Calculated properties

PET-MAD-S 1.6 (machine-learned potential) gives CdAt₂ [I4̄2d, No. 122] (remark: doubtful: it relaxed to a cell whose proportions differ from the given one's by over 8%) an average volume per atom of 44 Å3/atom.
PBEsol gives Sr₄CaZn [P4/mmm, No. 123] an average volume per atom of 42 Å3/atom.
HSE06 predicts that Sn4Pb2STe5 [P3m1] (-3% uniaxial strain along [11-20]) has an average volume per atom of 32 Å3/atom.
MACE-MPA-0 (machine-learned potential) predicts that Pb₃MgHg₂Te₆ [Cmmm, No. 65] (pressurized to 8 GPa) has an average volume per atom of 28 Å3/atom.
rev-vdW-DF2 predicts that InAl₃S₄ [P6₃mc, No. 186] (+1% equibiaxial strain in (0001)) has an average volume per atom of 23 Å3/atom.
PBEsol gives FeRuAu₂O₈ [I4̄, No. 82] an average volume per atom of 12 Å3/atom.
LDA gives HfFe₄Ag [F4̄3m, No. 216] an average volume per atom of 12 Å3/atom.
r2SCAN gives InGa₆As₆Sb [R3m, No. 160] (pressurized to 2 GPa) an average volume per atom of 24 Å3/atom.
PBEsol predicts that InWN3 [Pmc21] has an average volume per atom of 12 Å3/atom.
MACE-MPA-0 (machine-learned potential) predicts that Ag4Si3 [I4mm] has an average volume per atom of 17 Å3/atom.
r2SCAN predicts that LuCo₂Ni [P4/mmm, No. 123] (remark: doubtful: it relaxed to a cell whose proportions differ from the given one's by over 8%) has an average volume per atom of 14 Å3/atom.
r2SCAN+D3(BJ) gives Ga2TeSe [P-6m2] an average volume per atom of 27 Å3/atom.
r2SCAN predicts that LaGeO₂Br [I4mm, No. 107] has an average volume per atom of 19 Å3/atom.
Measurements on GaSe (P63mc) find a volume of 24.41 Å³/atom (diffraction). PET-OMAD-S+D3(BJ) (machine-learned potential) predicts that 4H-GaSe has an average volume per atom of 23 Å3/atom.
Experimentally, unstrained ZrRuSi (P-62m) has a volume of 15.78 Å³/atom (diffraction). SevenNet-0 (machine-learned potential) predicts that ZrRuSi [Pnma, No. 62] (-2.4% strain applied along the [001] axis) has an average volume per atom of 16 Å3/atom.
HSE12 predicts that Co₇Ir [P4/mmm, No. 123] (remark: doubtful: the cell isn't fully relaxed) has an average volume per atom of 12 Å3/atom.
vdW-DF3-opt1 predicts that Cu₄Cd₃PbBi₄ [P4̄3m, No. 215] has an average volume per atom of 23 Å3/atom.
PBEsol predicts that AgNiI4 [C2] has an average volume per atom of 34 Å3/atom.
SevenNet-l3i5 (machine-learned potential) predicts that SrCaSe₄ [C2/m, No. 12] has an average volume per atom of 29 Å3/atom.
WC gives Mn₂CoIn [F4̄3m, No. 216] (remark: doubtful) an average volume per atom of 13 Å3/atom.
r2SCAN predicts that HfNb₃C₃Si [R3m, No. 160] has an average volume per atom of 13 Å3/atom.
MACE-MPA-0 (machine-learned potential) predicts that TiSi₂O₆ [C2, No. 5] has an average volume per atom of 15 Å3/atom.
AM05 gives ZnPd₂Ag [Fm3̄m, No. 225] an average volume per atom of 15 Å3/atom.
PBEsol gives L12 PuAl₃ an average volume per atom of 19 Å3/atom.
Experiment gives unstrained Sb2AsS2 (C2/m) a volume of 24.04 Å³/atom (diffraction). HSE06+D3 predicts that Sb2AsS2 [C2/m] (+1.5% biaxial strain in the (100) plane) has an average volume per atom of 25 Å3/atom.
r2SCAN gives Sc₃As₂Se [P3̄m1, No. 164] (+1% strain applied along the [112̄0] axis) an average volume per atom of 21 Å3/atom.
HSE12 gives Y2AuPd3 [P4mm] an average volume per atom of 20 Å3/atom.
r2SCAN+rVV10 gives FeC4O4 [Ibam] an average volume per atom of 14 Å3/atom.
When Fe3Ga (Pm-3m) is measured, the volume is 12.45 Å³/atom (diffraction). PBEsol predicts that L12 Fe₃Ga has an average volume per atom of 12 Å3/atom.
r2SCAN gives TaNbAu₆Zn₄ [P4/mmm, No. 123] (pressurized to 15 GPa) an average volume per atom of 15 Å3/atom.
r2SCAN+D3(BJ) gives Zn₂SO₄ [P2/c, No. 13] an average volume per atom of 14 Å3/atom.
PBEsol predicts that AgCuMgSiSe4 [I-4] has an average volume per atom of 23 Å3/atom.